DFT results

Calculations on FeRuTe4 [P2/m] (+1% uniaxial strain along [010]) with PBEsol (remark: doubtful: the gap is so narrow that the bands may be crossed or inverted) yield a calculated E_g (direct) of 0.771 eV.

With LAK, we obtain for Cl6GeK2Sn [Pm] (-0.75% biaxial strain in the (100) plane) (remark: doubtful) a hole effective mass (harmonic mean over directions) of 1.064 mₑ.

With PBEsol, we obtain for a 2D slab of CdCl4Mg an electron affinity (EA) of 3.6 eV.

Calculations on β-InSe [P63/mmc] (-4.5% biaxial strain in the (0001) plane) with r2SCAN+D3(BJ)-ATM yield a hole effective mass (harmonic mean over directions) of 0.356 mₑ, a strain energy E_s of 35.51 meV atom⁻¹ and an average of the two in-plane principal stresses (tension taken as positive) of -4.543 GPa. When unstrained InSe (gamma-rhombohedral, R3m) is measured, the hole mass is 0.17 m_e (along c, quoted measured value from earlier work).